Calculations on CsMoBr6 (R-3m) with r²SCAN+U+rVV10 yield a ΔE$_f$ of -0.89 eV atom⁻¹.
Calculations on tetragonal Be$_2$TeSe (I-42d, tetragonal) with r²SCAN+rVV10 yield a density ρ of 4.75 g/cc, a decomposition energy (negative if stable) of 27 meV per atom and a cohesive energy E$_c$ of 3.92 eV atom⁻¹.
With r2SCAN, we obtain for the (001) face of Ruddlesden–Popper Ba$_3$Sn$_2$O$_7$ an ionisation energy of 3.89 eV.
Calculations on Nb4SiC3 (P63/mmc) with r2SCAN yield a net spin moment of 0.00 μB/atom.
Calculations on cubic AgGaAl$_4$S$_8$ (F-43m, cubic) with r²SCAN, harmonic yield a lowest Γ-point optical phonon frequency (r2SCAN, negative if imaginary) of 93 cm^-1, a highest Γ-point phonon frequency without LO-TO splitting (r2SCAN) of 471 cm^-1, a lowest cell-doubling phonon frequency (r2SCAN, negative if imaginary) of 52 cm^-1, a r2SCAN most negative phonon frequency (0 if no imaginary modes) of 0 cm^-1, a maximum phonon wavenumber at the r2SCAN level of 484 cm^-1 and a ⟨ω$_{ph}$⟩ (r2SCAN) of 254 cm^-1.
Calculations on zircon GdVO$_4$ (gap: HSE06, wavelength: 229, period: 92, width: 28, height: 138) with r²SCAN with the gap of HSE06, with independent particles yield a film RI at 229 nm of 2.93 and a 229 nm k value of the film of 0.67.
As measured, TiGeSb (P4/nmm) has a volume of 18.76 Å³/atom (295 K, diffraction). Calculations on tetragonal TiGeSb (P4/nmm, tetragonal) with r²SCAN+rVV10 yield a V/N of 18.6 A^3/atom.
With Meep, on r²SCAN, we obtain for trigonal Ta$_2$N (P-31m, trigonal) a wire-grid polarisation extinction ratio for 365 nm light of 35.5 dB and a wire-grid transmittance T at λ = 365 nm of 64 %.